Computed values

Formula  Symmetry  Case  Method  Remark  Volume per atom [Å^3/atom]  measured
ZnFe6Ge  No. 123  +1.6% biaxial strain parallel to (001)  PBEsol  -  11.6  -
Ge  No. 65  -  HSE06  -  18.7  Ge (Fd-3m): volume 22.63 Å³/atom (diffraction)
YBS3  No. 12  -  LDA  -  17.1  -
Ca2NH  No. 164  -  r2SCAN+D3(BJ)  -  16.0  Ca2NH (Fd-3m): volume 16.28 Å³/atom (293 K, diffraction)
PtSnS2Te2  No. 10  -1.2% [100] uniaxial strain  r2SCAN+rVV10+SOC  -  25.7  -
Al2SrC2  No. 164  +0.8% biaxial strain parallel to (0001)  PBEsol  -  14.1  -
Ba5Ta4O15  P-3m1  +2% biaxial strain in the (0001) plane  r2SCAN  -  14.8  unstrained Ba5Ta4O15 (P-3m1): volume 14.23 Å³/atom (diffraction)
Cu2PtNb  No. 123  -  SCAN  -  14.1  -
Al4Sb3As  R-3m  at 6 GPa  HSE06  -  20.4  -
Ti2Ba3O7  No. 42  -  rigid-ion Morse (force field)  doubtful  14.3  -
In2Ga3As4Sb  No. 8  -  PBEsol  -  25.9  -
WCa2O5  No. 5  -  PBEsol  -  14.8  -